Calculated properties

Within r²SCAN, triclinic Rb$_{2}$Sb$_{2}$TeSe$_{3}$ in P1, no. 1 is found to have a volume of 39 Å³/atom.
triclinic C$_{6}$H$_{16}$Cu$_{2}$N$_{2}$O$_{12}$ in P-1, no. 2 was studied in HSE06+D3(BJ) (remark: without LO-TO splitting), where its highest zone-center phonon equals 3637 cm-1.
double perovskite Sr2CuTeO6 was studied in r2SCAN+rVV10, where its magnetic moment equals 0.1 μB/atom.
Within HSE, cubic MgZrCo$_{2}$ in Fm-3m, no. 225 is found to have a theoretical band gap of 0.0 eV.
Within SOGGA, tetragonal MgSnTe$_{2}$ in P4/nmm, no. 129 (remark: doubtful) is found to have a refractive index at 589 nm of 3.970.
Within HSE, CoFeBi2O8 in Cmmm is found to have a largest spin moment on one atom of 2.489 μB.
Within SG4, cubic Ca$_{8}$Pt in Fm-3m, no. 225 is found to have a theoretical band gap of 0.0 eV.
Within r²SCAN, rhombohedral AuPd$_{4}$ in R-3m, no. 166 is found to have a formation energy of 0.0 eV/atom.
In experiments on SrBi2O6 (P-31m), a = 5.541, c = 5.34 Å (diffraction). Within r²SCAN, trigonal SrBi$_{2}$O$_{6}$ in P-31m, no. 162 is found to have a lattice constant a of 5.586 Å, a lattice constant c of 5.367 Å, a density of 6.888 g/cm³ and a mean distance to the nearest neighbour of 2.168 Å.
Within GGA-PBEsol, tetragonal Nb$_{5}$WV$_{4}$ in P4/mmm, no. 123 is found to have a volume of 16 Å³/atom.
In experiments on SrTiO3 (Pm-3m), the density is 5.13 g/cm³ (synthetic). rhombohedral SrTiO$_{3}$ in R-3c, no. 167 was studied in HSE, where its lattice constant a equals 5.508 Å, its lattice constant c equals 13.48 Å, its density equals 5.160 g/cm³ and its mean distance to the nearest neighbour equals 2.094 Å.
Within r2SCAN-L, orthorhombic Nb$_{4}$ReMo in Cmmm, no. 65 (at 4.5 GPa) is found to have a density of states within about 0.2 eV of the Fermi level of 0.579 states/eV per atom.